As3TeTi3 (I-43m); PBEsol; atomic volume 19.0 A^3/atom
MnO14Ru3Tl4 (R-3m); r²SCAN; atomic volume 11.9 A^3/atom
LiO2Sc (P63/mmc); HSE06; atomic volume 12.4 A^3/atom
LiBiF6 (P-1); HSE06+D3; atomic volume 12.8 A^3/atom [observed: LiBiF6 (R-3): volume = 13.55 Å³/atom (diffraction)]